PBE predicts that HfGeO4 (Pnc2, No. 30) has a ρ_calc of 8.013 g/cm³, a lattice parameter along the a axis of 4.968 Å, a b-axis lattice constant of 4.798 Å, a c-axis length of 5.479 Å and an average distance from the Hf site to its 6 nearest neighbors of 2.096 Å.
PBEsol predicts that C11b MoSi2 has a ρ_calc of 6.338 g/cm³, an average nearest-neighbor distance ⟨d_NN⟩ of 2.588 Å, a lattice parameter along the a axis of 3.192 Å, a c-axis length of 7.825 Å and a shortest interatomic distance involving Mo of 2.600 Å. When MoSi2 (I4/mmm) is measured, the density is 6.31 g/cm³ (given as specific gravity) and a = 3.206, c = 7.845 Å (C11b).
PBE gives Sn3SSeTe (C2) (C2 order with 71% unlike pairs) a ρ_calc of 5.670 g/cm³, an average nearest-neighbor distance ⟨d_NN⟩ of 2.880 Å, a lattice parameter along the a axis of 7.462 Å, a b-axis lattice constant of 13.25 Å, a c-axis length of 7.504 Å and a ∠(a, c) of the conventional cell of 110.1 °.
PBEsol predicts that AuAg3 (R-3m, No. 166) has a ρ_calc of 12.92 g/cm³, an average nearest-neighbor distance ⟨d_NN⟩ of 2.860 Å, a lattice parameter along the a axis of 2.876 Å, a c-axis length of 28.01 Å and an average distance from the Ag site to its 12 nearest neighbors of 2.869 Å.
rev-vdW-DF2 gives SnZrWS6 (P3m1, No. 156) a ρ_calc of 5.174 g/cm³, an average nearest-neighbor distance ⟨d_NN⟩ of 2.524 Å, a lattice parameter along the a axis of 3.534 Å, a c-axis length of 17.39 Å and an average distance from the S site to its 3 nearest neighbors of 2.524 Å.
PBEsol gives HgMg3S3Se (P3m1, No. 156) a ρ_calc of 3.858 g/cm³, an average nearest-neighbor distance ⟨d_NN⟩ of 2.478 Å, a lattice parameter along the a axis of 4.110 Å, a c-axis length of 13.20 Å and an average distance from the Mg site to its 4 nearest neighbors of 2.493 Å.
PBEsol gives Li3Ag (Fm-3m, No. 225) (+1.6% biaxial strain in the (001) plane) a ρ_calc of 3.291 g/cm³, an average nearest-neighbor distance ⟨d_NN⟩ of 2.764 Å, a d_min(Ag–first shell) of 2.764 Å, a longest Ag bond length in the first coordination shell of 2.764 Å and an ε_⊥ (normal to the (001) plane) of -2.552 %.
PBE gives MnFePt6 (P4/mmm) a ρ_calc of 17.68 g/cm³, an average nearest-neighbor distance ⟨d_NN⟩ of 2.758 Å, a lattice parameter along the a axis of 3.917 Å, a c-axis length of 7.842 Å and an average distance from the Pt site to its 12 nearest neighbors of 2.771 Å.
PBE+D3(BJ) gives Ga4TeSe2S (P3m1, No. 156) a ρ_calc of 4.970 g/cm³, an average nearest-neighbor distance ⟨d_NN⟩ of 2.465 Å, a lattice parameter along the a axis of 3.811 Å, a c-axis length of 31.69 Å and an average distance from the Ga site to its 4 nearest neighbors of 2.485 Å.
PBEsol gives CuCoSeTe (R3m, No. 160) a ρ_calc of 8.137 g/cm³, an average nearest-neighbor distance ⟨d_NN⟩ of 2.478 Å, a lattice parameter along the a axis of 3.602 Å, a c-axis length of 17.93 Å and an average distance from the Co site to its 6 nearest neighbors of 2.481 Å.
PBEsol predicts that ordered Sc0.5Al0.5N (I-42d, No. 122) has a ρ_calc of 3.384 g/cm³, an average nearest-neighbor distance ⟨d_NN⟩ of 1.958 Å, a lattice parameter along the a axis of 4.660 Å, a c-axis length of 9.037 Å and an average distance from the Sc site to its 4 nearest neighbors of 2.088 Å.
PBEsol predicts that LiAu2 (P6/mmm, No. 191) has a ρ_calc of 13.08 g/cm³, a lattice parameter along the a axis of 4.648 Å and a c-axis length of 2.720 Å.
r2SCAN predicts that YIr5 (P6/mmm) has a ρ_calc of 16.91 g/cm³, an average nearest-neighbor distance ⟨d_NN⟩ of 2.697 Å, a lattice parameter along the a axis of 5.250 Å, a c-axis length of 4.319 Å and an average distance from the Y site to its 18 nearest neighbors of 3.276 Å.
PBEsol gives GdPt2Si2 (I4/mmm, No. 139) a ρ_calc of 11.85 g/cm³, an average nearest-neighbor distance ⟨d_NN⟩ of 2.540 Å, a lattice parameter along the a axis of 4.131 Å, a c-axis length of 9.919 Å and an average distance from the Gd site to its 16 nearest neighbors of 3.186 Å.
rev-vdW-DF2 gives GeSiO3 (R-3, No. 148) a ρ_calc of 3.994 g/cm³, an average nearest-neighbor distance ⟨d_NN⟩ of 1.827 Å, a lattice parameter along the a axis of 4.665 Å, a c-axis length of 19.68 Å and an average distance from the Si site to its 6 nearest neighbors of 1.786 Å.
PBEsol gives AlGa3O6 (Cm) a ρ_calc of 5.333 g/cm³, an average nearest-neighbor distance ⟨d_NN⟩ of 1.836 Å, a lattice parameter along the a axis of 12.20 Å, a b-axis lattice constant of 3.025 Å, a c-axis length of 5.767 Å and a ∠(a, c) of the conventional cell of 103.6 °.
PBEsol predicts that SnC3O8 (C2, No. 5) has a ρ_calc of 4.158 g/cm³, an average nearest-neighbor distance ⟨d_NN⟩ of 1.421 Å, a lattice parameter along the a axis of 5.861 Å, a b-axis lattice constant of 5.916 Å, a c-axis length of 6.513 Å and a ∠(a, c) of the conventional cell of 90.26 °.
PBEsol predicts that CO2 (P42/mnm, No. 136) has a ρ_calc of 2.717 g/cm³, an average nearest-neighbor distance ⟨d_NN⟩ of 1.463 Å, a lattice parameter along the a axis of 5.010 Å, a c-axis length of 2.143 Å and an average distance from the C site to its 6 nearest neighbors of 1.690 Å. As measured, CO2 (cubic, Pa-3) has a density of 1.56 g/cm³ (194 K).
PBEsol predicts that YTiO3 (R-3c, No. 167) has a ρ_calc of 5.415 g/cm³, an average nearest-neighbor distance ⟨d_NN⟩ of 2.042 Å, a lattice parameter along the a axis of 5.531 Å, a c-axis length of 12.83 Å and an average distance from the Ti site to its 6 nearest neighbors of 2.000 Å.
PBE predicts that NiAs-type PtSb (P63/mmc, No. 194) has a ρ_calc of 12.28 g/cm³, an average nearest-neighbor distance ⟨d_NN⟩ of 2.787 Å, a lattice parameter along the a axis of 4.227 Å, a c-axis length of 5.538 Å and an average distance from the Pt site to its 8 nearest neighbors of 2.796 Å. When it is measured, a = 4.13, c = 5.482 Å (NiAs type).
PBE gives HgSiN2 (R-3m, No. 166) (at 2.5 GPa) a ρ_calc of 9.797 g/cm³, an average nearest-neighbor distance ⟨d_NN⟩ of 2.102 Å and a shortest interatomic distance involving Hg of 2.633 Å.
PBEsol gives CuIn3 (R-3m, No. 166) a ρ_calc of 7.863 g/cm³, an average nearest-neighbor distance ⟨d_NN⟩ of 2.799 Å, a lattice parameter along the a axis of 3.407 Å, a c-axis length of 25.71 Å and an average distance from the In site to its 12 nearest neighbors of 3.201 Å.
PBE predicts that L10 ZnPt has a ρ_calc of 14.79 g/cm³, an average nearest-neighbor distance ⟨d_NN⟩ of 2.695 Å, a lattice parameter along the a axis of 2.876 Å, a c-axis length of 3.537 Å and an average distance from the Zn site to its 12 nearest neighbors of 2.755 Å. Experimentally, ZnPt (P4/mmm) has a = 2.864, c = 3.51 Å (diffraction).
PBEsol predicts that Ni4Bi3Sb (P-6m2, No. 187) has a ρ_calc of 11.11 g/cm³, an average nearest-neighbor distance ⟨d_NN⟩ of 2.606 Å, a lattice parameter along the a axis of 4.051 Å, a c-axis length of 10.34 Å and an average distance from the Ni site to its 8 nearest neighbors of 2.651 Å.
PBEsol predicts that ordered Mg0.5Zn0.5O (Pmn21, No. 31) has a ρ_calc of 4.273 g/cm³ and an average nearest-neighbor distance ⟨d_NN⟩ of 1.968 Å.
PBE predicts that rhombohedral perovskite CsGeI3 has a ρ_calc of 4.307 g/cm³, an average nearest-neighbor distance ⟨d_NN⟩ of 3.086 Å, a lattice parameter along the a axis of 8.500 Å, a c-axis length of 10.84 Å and an avg. 1NN shell distance (I site) of 2.795 Å. As measured, it has a = 8.358, c = 10.61 Å (293 K, diffraction).
PBEsol gives cubic SrZrO3 a ρ_calc of 5.370 g/cm³, an average nearest-neighbor distance ⟨d_NN⟩ of 2.233 Å, a lattice parameter along the a axis of 4.124 Å and an average distance from the Sr site to its 12 nearest neighbors of 2.916 Å. When it is measured, the density is 5.48 g/cm³ (cubic perovskite, pycnometry) and a = 4.154 Å (cubic perovskite, high-temperature phase, stable above 1360 K).
PBEsol gives rutile WO2 a ρ_calc of 10.86 g/cm³, an average nearest-neighbor distance ⟨d_NN⟩ of 1.970 Å, a lattice parameter along the a axis of 4.965 Å, a c-axis length of 2.678 Å and an average distance from the W site to its 6 nearest neighbors of 2.018 Å. As measured, WO2 (monoclinic, P21/c) has a density of 10.8 g/cm³ (298 K).
PBE gives normal spinel MgGa2O4 (+1% biaxial strain in the (001) plane) a ρ_calc of 4.964 g/cm³, an average nearest-neighbor distance ⟨d_NN⟩ of 2.003 Å, a d_min(Ga–first shell) of 2.015 Å, a longest Ga bond length in the first coordination shell of 2.039 Å and an ε_⊥ (normal to the (001) plane) of -1.216 %. As measured, unstrained MgGa2O4 (inverse spinel, Fd-3m) has a density of 5.33 g/cm³.
r2SCAN gives hcp Cs a ρ_calc of 1.782 g/cm³, an average nearest-neighbor distance ⟨d_NN⟩ of 5.579 Å, a lattice parameter along the a axis of 5.610 Å, a c-axis length of 9.084 Å and a shortest interatomic distance involving Cs of 5.579 Å. In the lab, Cs (Im-3m) shows a density of 1.9 g/cm³.
PBEsol predicts that rhombohedral Ni3Se2 (R32, No. 155) has a ρ_calc of 7.633 g/cm³, an average nearest-neighbor distance ⟨d_NN⟩ of 2.339 Å, a lattice parameter along the a axis of 5.944 Å, a c-axis length of 7.126 Å and an average distance from the Se site to its 6 nearest neighbors of 2.353 Å. In experiments on it, the density is 7.287 g/cm³ (rhombohedral, X-ray density) and a = 6.029, c = 7.249 Å (diffraction).
rVV10 gives Co2CCl2 (P-3m1) a ρ_calc of 4.785 g/cm³, an average nearest-neighbor distance ⟨d_NN⟩ of 2.194 Å, a lattice parameter along the a axis of 3.150 Å, a c-axis length of 8.109 Å and an average distance from the Co site to its 3 nearest neighbors of 2.022 Å.